{"compound": "cubic SrZrO3", "system": "(111) biaxial strain, ε = +1%", "method": "rigid-ion Morse (force field)", "cell volume per atom [Å³ per atom]": 15, "experiment": "unstrained SrZrO3 (Pnma): volume = 13.79 Å³/atom (diffraction)"}
{"compound": "Al1 N1", "space_group": "P63/mmc", "method": "rev-vdW-DF2", "wavenumber of the lowest-lying optical phonon at the Brillouin zone centre (negative if imaginary) [cm-1]": -42.21}
{"compound": "Fe4 Mn1 Pd5", "space_group": "P2/m", "method": "MACE-MPA-0 (machine-learned potential)", "formation energy per atom [eV atom⁻¹]": -0.1}
{"compound": "L12 PdCu3", "system": "constrained to the AuCu3 lattice", "method": "DFT (PBEsol)", "computed band gap [eV]": 0.0, "experiment": "unstrained PdCu3 (Fm-3m): band gap = 0 eV (a metal, no gap)"}
{"compound": "ordered SnS0.5Se0.5", "space_group": "Amm2", "method": "DFT-LDA", "remark": "doubtful: it includes the strain energy of another functional's geometry", "formation energy per atom [eV atom⁻¹]": -0.5}
{"compound": "Mo1 S1 Te3 W1", "space_group": "P3m1", "system": "uniaxial ε_[1-100] = +2.4%, ε⊥ = 0", "method": "rVV10", "wavenumber of the lowest-lying optical phonon at the Brillouin zone centre (negative if imaginary) [cm-1]": 21.67}
{"compound": "MoVS3Se", "space_group": "P3m1", "system": "+1.5% uniaxial strain along [1-100], other dimensions held", "method": "PBE+D3(BJ)", "average nearest-neighbour interatomic distance [angstrom]": 2.395, "shortest center-to-vertex distance in the Se coordination polyhedron [angstrom]": 2.484, "distance from Se to its farthest first-shell neighbor [angstrom]": 2.493}
{"compound": "Br2 Zr1", "system": "isolated sheet", "method": "HSE06 hybrid DFT", "computed lowest direct band-gap energy E_dir [eV]": 1.195}
{"compound": "Se5 Te1", "space_group": "C2", "system": "(001) biaxial strain, ε = +1.2%", "method": "PBE+D3(BJ)", "remark": "doubtful: the gap is so narrow that the bands may be inverted", "harmonic average of the effective mass of holes over crystal directions [mₑ]": 0.197}
{"compound": "wurtzite-stannite MgCu2SiSe4", "system": "-3% [100] uniaxial strain", "method": "r2SCAN meta-GGA", "lattice parameter along the a axis [angstrom]": 7.711, "lattice parameter b [angstrom]": 6.872, "c-axis length [angstrom]": 6.553, "ρ [g cm⁻³]": 4.738, "average nearest-neighbour interatomic distance [angstrom]": 2.351, "shortest center-to-vertex distance in the Mg coordination polyhedron [angstrom]": 2.547, "experiment": "MgCu2SiSe4 (Pmn21): a = 7.953, b = 6.797, c = 6.507 Å (single crystal, 293 K, single-crystal X-ray diffraction, on the paper's own axes); unstrained MgCu2SiSe4 (orthorhombic, Pmn21): density = 4.676 g/cm³ (single crystal, calculated from X-ray cell)"}
{"compound": "Al1 Ga5 N6", "space_group": "P31m", "system": "-2% [11-20] uniaxial strain", "method": "DFT (PBE)", "electron effective mass [mₑ]": 0.19}
{"compound": "Ge1 Si5", "space_group": "I-4m2", "system": "at a pressure of 4 GPa", "method": "PBE0@PBE", "computed band gap [eV]": 1.6}